Calculated properties

Q: What does PBEsol give for yttrium oxytungstate (Y2WO6) [Cmce] (lattice fixed to that of Bi2WO6)?
A: The calculated electronic band gap is 0.91 eV.

Task: estimate the rSCAN result for zirconium diarsenide (ZrAs2) [Pnma] (+4.5% (100) biaxial strain).
Answer: calculated electronic band gap 0.00 eV

Q: What does HSEsol give for Al2AsBi [R3m] (lattice fixed to that of Al2SbBi)?
A: The calculated electronic band gap is 0.00 eV.

Task: estimate the PBE result for MgZn3O4 [Amm2] (-2% uniaxial strain along [100]).
Answer: calculated electronic band gap 1.24 eV
When MgZn3O4 (alloy, P63mc) is measured, the band gap is 3.83 eV (film, optical absorption).

Task: estimate the HSE06 result for Li2HfMoO6 [R3] (-0.8% (0001) biaxial strain).
Answer: calculated electronic band gap 4.50 eV

Q: What does LDA give for NbMoC2 [Pmm2]?
A: The calculated electronic band gap is 0.00 eV.

Q: What does HSE06@PBE give for ordered W0.25Mo0.75Se0.5Te1.5 [P3m1] (+2.4% (0001) biaxial strain) (remark: doubtful: the step to a band edge, which was taken from another method's bands, may not hold here)?
A: The calculated electronic band gap is 0.55 eV.

Task: estimate the LDA result for ScInGa2O6 [R3].
Answer: calculated electronic band gap 2.85 eV

Task: estimate the r2SCAN result for PbCdSeTe [R3m] (+3% axial strain in the [11-20] direction).
Answer: calculated electronic band gap 0.24 eV

Task: estimate the PBE0@PBE result for Janus SnSSe.
Answer: calculated electronic band gap 2.09 eV
In the lab, SnSSe (alloy, P-3m1) shows a band gap of 1.59 eV (nanostructure, diffuse reflectance).

Task: estimate the WC result for ZrW2N3 [P-3m1] (lattice fixed to that of ZrNb2N3).
Answer: calculated electronic band gap 0.00 eV

Q: What does PBE give for Be5Pd [F-43m] ((110) in-plane biaxial strain of +1%, no out-of-plane cell relaxation)?
A: The calculated electronic band gap is 0.00 eV.

Task: estimate the PBE result for beta-tungsten monoboride [Cmcm] (pressure: 20 GPa).
Answer: calculated electronic band gap 0.00 eV
In the lab, WB (β, orthorhombic Bf CrB-type, Cmcm) at ambient pressure shows a band gap of 0 eV (metallic, no gap).

Q: What does PBE0 give for HfWO5 [Pm]?
A: The calculated electronic band gap is 3.58 eV.

Q: What does LDA give for TaRu2Al [P4/mmm] (+5.4% shear strain between [100] and [001])?
A: The calculated electronic band gap is 0.00 eV.

Q: What does TPSS give for MnRuPt2Ni4 [Pmm2]?
A: The calculated electronic band gap is 0.00 eV.